Computed values

Cu6SiGe in P2_1/m, SL with (m, n) = (2, 2)
functional: PET-MAD-S 1.6 (machine-learned potential)
mean atomic volume: 11.9 Å³ per atom

TiCuAu in P6/mmm, 2 + 2 superlattice
functional: PET-OMat-S (machine-learned potential)
mean atomic volume: 15.5 Å³ per atom

Ge2InGaBi2Se2 in P3m1, SL with (m, n) = (2, 2)
functional: r2SCAN+D3(BJ)
mean atomic volume: 29.2 Å³ per atom

delafossite AgInO2 in R-3m
functional: SevenNet-l3i5 (machine-learned potential)
mean atomic volume: 15.5 Å³ per atom
experiment: volume 14.63 Å³/atom (diffraction)

AlY3C in Pm-3m
functional: r2SCAN+D3(BJ)-ATM
mean atomic volume: 23.1 Å³ per atom

AlYAg2 in Fm-3m
functional: DFT-r2SCAN
mean atomic volume: 19.6 Å³ per atom

Co4Mn2GaSi in P4/nmm, SL with (m, n) = (2, 2)
functional: DFT-PBEsol
mean atomic volume: 10.9 Å³ per atom

BaCu2O2 in I4_1/amd
functional: DFT-HSE06
mean atomic volume: 16.7 Å³ per atom
experiment: volume 16.48 Å³/atom (diffraction)

Zr4TaWAu2 in P4/mmm, SL with (m, n) = (1, 1)
functional: rev-vdW-DF2
mean atomic volume: 19.4 Å³ per atom

Sc4Hf2TlIn in P4/mmm, SL with (m, n) = (2, 2)
functional: DFT-HSE06
mean atomic volume: 23.1 Å³ per atom

NaTaO3 in R3c
functional: SevenNet-l3i5 (machine-learned potential)
mean atomic volume: 12.2 Å³ per atom
experiment: NaTaO3 (Pnma): volume 12.54 Å³/atom (diffraction)

Mn2Cu5Ni5 in Pmc2_1, SL with (m, n) = (2, 2)
functional: DFT-PBEsol
mean atomic volume: 11.1 Å³ per atom

Ni3Cu in Imm2
functional: EAM (force field)
mean atomic volume: 11.2 Å³ per atom

Hf4ZnSn in P4/nmm, SL with (m, n) = (2, 2)
functional: DFT-PBEsol
mean atomic volume: 20.4 Å³ per atom

SnSeS in P-3m1, 4 + 4 superlattice
functional: HSE06+D3
mean atomic volume: 25.0 Å³ per atom

Hf4PdCu in Cmmm
functional: MACE-MPA-0 (machine-learned potential)
mean atomic volume: 19.2 Å³ per atom